HISS predicts that the (010) face of LaSb2 (space group P21/c) (10.9 Å thick layer) (remark: doubtful: it includes the strain energy of another functional's geometry) has a surface energy of 0.73 J/m².

PBEsol gives In3GaAsPSb2 (space group Amm2) a longitudinal speed of sound in a polycrystal of 3.955 km/s, a transverse speed of sound in a polycrystal of 2.147 km/s and an elastic Debye temperature of 231.9 K.

HSE06 gives a (110) slab of Sn (thickness ≈ 8 Å, Ge substituted for the outermost Sn) a work function of 4.01 eV.

r²SCAN predicts that Co12CuPd3 (space group P-6m2) has a density of 9.668 g/cm³, a mean distance to the nearest neighbour of 2.467 Å, a lattice constant a of 5.117 Å, a lattice constant c of 8.258 Å, a mean distance from Cu to its 12 nearest neighbours of 2.591 Å and a mean distance from Pd to its 12 nearest neighbours of 2.599 Å.

LDA predicts that the (001) face of IrAg2Zn8 (space group Immm) (11.4 Å thick layer) has a work function of 4.03 eV.

LDA predicts that Cd incorporated on the In sublattice in Mg2Ni3In3 (space group P63/mcm) (1 in every 12 substituted) (remark: doubtful: it includes the strain energy of another functional's geometry) has a substitution energy of 0.44 eV.

SevenNet-0 (machine-learned potential) predicts that P incorporated on the N sublattice in TaN (space group I41md) (1 in every 18 substituted) has a substitution energy of 3.01 eV.

LDA predicts that CoAl3 (space group P42/mnm) (remark: doubtful: it includes the strain energy of another functional's geometry) has a formation energy of -0.45 eV per atom. As measured, CoAl3 (phase not stated) has a formation enthalpy of -36.4 kcal/mol (298 K).

HISS gives a (11-20) slab of RhCo3Pt (thickness ≈ 8 Å, Cu substituted for the outermost Rh) a computed band gap of 0.00 eV.

HISS gives a sheet of VPO5 (space group P4/nmm) (2 layers) a computed band gap of 3.94 eV.

rVV10 predicts that a neutral vacancy on the Mo sublattice (next to 5 Se and 1 Te) in Ta2Mo2Se7Te (space group Pm) (24-site supercell) has a density of states within about 0.4 eV of the Fermi level of 0.511 states/eV per atom.

r²SCAN gives CaMgSc2Zn4 (space group R-3m) a density of states within about 0.4 eV of the Fermi level of 0.495 states/eV per atom.

rMS-RPBEl gives Nb substituting for Mo in A15 Mo3Pt (space group Pm-3n) (1 in 24) (remark: doubtful: it includes the strain energy of another functional's geometry) a substitution energy of -0.53 eV.

SCAN+rVV10 gives ordered Hf0.5Zr0.5B2 (space group P6/mmm) a density of states within about 0.4 eV of the Fermi level of 0.088 states/eV per atom.

PBEsol predicts that Sn incorporated on the Al sublattice in Nb4AlC3 MAX phase (doped with 25% tin) has a density of states within about 0.4 eV of the Fermi level of 0.331 states/eV per atom.

PET-OMat-S (machine-learned potential) predicts that the (10-10) face of Zr3Ni4Si2 (space group P-62m) (10.9 Å thick layer) has a surface energy of 1.99 J/m².

LDA gives Ag2AuSn4 (space group C2/m) a density of states within about 0.4 eV of the Fermi level of 0.409 states/eV per atom.

PBEsol gives Ta4TiC5 (space group Immm) a volume of 10.7 Å³ per atom.

r²SCAN predicts that RhPd6Pt2 (space group Immm) has a density of states within about 0.4 eV of the Fermi level of 1.661 states/eV per atom and an energy of mixing from RhPt8 and RhPd8 in the I4/mmm structure of -11.65 meV/atom.

PBEsol gives the (10-10) face of Y3IrPd2Al3 (space group P-62m) (12.1 Å thick layer) a density of states within about 0.2 eV of the Fermi level of 0.741 states/eV per atom.

r2SCAN+SOC gives Ti incorporated on the Nb sublattice (next to 9 Nb and 5 Ta) in Ta2Nb5 (space group C2/m) (1 in every 20 substituted) a density of states within about 0.4 eV of the Fermi level of 1.306 states/eV per atom.

HSE06 predicts that CaLaCo4P4 (space group P4/mmm) has a density of states within about 0.2 eV of the Fermi level of 0.366 states/eV per atom, a spin polarisation near the Fermi level of 3.53 % and a largest spin moment on one atom of 0.962 μB.

SevenNet-0 (machine-learned potential) predicts that Li incorporated on the Ti sublattice in A15 Ti3Ir (1 in every 24 substituted) has a substitution energy of 0.87 eV.

r²SCAN predicts that LiBaSb (space group P4/nmm) has a volume of 31.2 Å³ per atom. When LiBaSb (P63/mmc) is measured, the volume is 31.22 Å³/atom (293 K, diffraction).

r2SCAN+D3(BJ) predicts that a sheet of As2SSe2 (space group R-3m) (2 layers) has an electron affinity of 4.47 eV.

r2SCAN+D3(BJ)-ATM gives the (101) face of CsRu2As2 (space group I4/mmm) (15.5 Å thick layer) a density of states within about 0.2 eV of the Fermi level of 0.648 states/eV per atom.

LDA gives a neutral vacancy on the Se sublattice (site 3 of 3) in a sheet of Hf2Pt2S3Se5 (36-site supercell) (remark: doubtful) an electron affinity of 5.57 eV.

r²SCAN gives the (11-20) face of Ti4SbN2S (space group P-6m2) (6.4 Å thick layer) a surface energy of 1.56 J/m².

r²SCAN predicts that P incorporated on the N sublattice (6-fold site) in wurtsalt ZnZrN2 (1 in every 18 substituted) has a computed widest gap near the Fermi level of 2.131 eV and a computed gap between filled and empty levels of 2.131 eV.

optB86b-vdW gives a neutral Ti vacancy (site 4 of 4) in Ti4WAl2C3 (space group R3m) (40-atom cell, from the pure elements) (remark: doubtful: it includes the strain energy of another functional's geometry) a formation energy of 5.28 eV.

LDA gives Sb incorporated on the Ti sublattice in cubic Laves phase TiCr2 (1 in every 8 substituted) (remark: doubtful: it includes the strain energy of another functional's geometry) a substitution energy of 0.55 eV.

EAM (force field) gives CoNiCu4 (space group P3m1) a bulk modulus of 140 GPa.